DFT results

compound	symmetry	system	theory	remark	result	lab value
Ag2CuIn2	C2/m	-1.5% biaxial strain in the (010) plane	r²SCAN	-	DOS near E_F (about ±0.2 eV) 0.264 states/eV per atom; energy relative to the unstrained structure 3.616 meV atom⁻¹; average of the two in-plane principal stresses (tension taken as positive) -2.078 GPa	-
CoAl₇MoW₂	Cm	-	PET-OMat-S (machine-learned potential)	-	Hill shear modulus 74.45 GPa; Hill-averaged Young's modulus 191.5 GPa; isotropic Poisson ratio (VRH) 0.286; isotropic aggregate V_P 5.842 km s⁻¹; transverse acoustic velocity v_T in polycrystalline form 3.196 km s⁻¹; θ_D^el 432.8 K	-
AlNi₂PtSc₄	R3̄m	-	GGA-PBEsol	-	enthalpy of formation -0.67 eV/atom	-
Ga₂Mn₅C₃	R3̄m	at the lattice parameters of Ti₅Ga₂C₃	r²SCAN	-	total magnetic moment per atom 1.34 μB per atom	-
BiCu₂	P6₃/mmc	-	r²SCAN	-	DOS near E_F (about ±0.2 eV) 0.369 states/eV per atom	-
Ba3In2O6	I4/mmm	-1.6% biaxial strain in the (001) plane	HSE	doubtful	reflectance at 589 nm 11.41 %	-
CdLi₂SiTe₄	I4̄2m	-	PBEsol+D3(BJ)	-	enthalpy of formation -0.40 eV/atom	-
Cu₂AgNi	P2/m	-1% equibiaxial strain in (100)	SCAN	-	cell volume per atom 12.3 Å³ per atom	-
C8H8N18O8	P-1	+1% biaxial strain in the (001) plane	r²SCAN+D4	-	cell volume per atom 10.2 Å³ per atom	unstrained C8H8N18O8 (P-1): volume 10.31 Å³/atom (85 K, diffraction)
Zr₂Mn₂CSi₂	I4/mmm	-	r²SCAN	doubtful	enthalpy of formation -0.65 eV/atom	-
Ir₂La₂MgLiSi₄	C222	-	PET-OMat-S (machine-learned potential)	-	lowest Γ-point phonon frequency excluding acoustic modes (imaginary reported as negative) 87.54 1/cm	-
RbCs₃O₈	C2	-	OFR2	doubtful: it includes the strain energy of another functional's geometry	enthalpy of formation -0.86 eV/atom	-
SnMoZrS₆	Cm	-	rev-vdW-DF2	doubtful	DOS near E_F (about ±0.2 eV) 0.395 states/eV per atom	-
C₄H₂N₂O₄	P2₁/c	at a pressure of 4.5 GPa	HSE	-	calculated direct band gap 3.565 eV	-
SiGe₃N₄O₂	P1	+1.5% equibiaxial strain in (001)	HSE	-	calculated direct band gap 4.829 eV; average of the two in-plane principal stresses (tension taken as positive) 3.666 GPa	-
AgPt₅Se	P4/mmm	-	GGA-PBEsol	-	DOS near E_F (about ±0.2 eV) 0.573 states/eV per atom; Hill shear modulus 52.00 GPa; Hill-averaged Young's modulus 143.4 GPa; elastic stiffness coefficient c11 259.8 GPa; elastic stiffness coefficient c12 205.9 GPa; elastic stiffness coefficient c13 161.6 GPa	-